{"compound": "bct Sn", "space_group": "I4/mmm", "system": "started as Immm", "expt.": "Sn (I41/amd): longitudinal speed of sound 3.32 km/s (polycrystal, 295 K), transverse speed of sound 1.67 km/s (polycrystal, 295 K); Sn (β, white, I41/amd): Debye temperature 196 K (0 K)", "method": "LDA", "v_L (polycrystal) [km/s]": 3.076, "aggregate shear-wave velocity V_S [km/s]": 1.282, "Debye temperature derived from elastic moduli [K]": 146.2}
{"compound": "AuCuSn2", "space_group": "Pnnm, orthorhombic", "system": "under uniaxial strain of +2% in the [010] direction", "method": "PBE", "average volume per atom [Å³ per atom]": 21.8}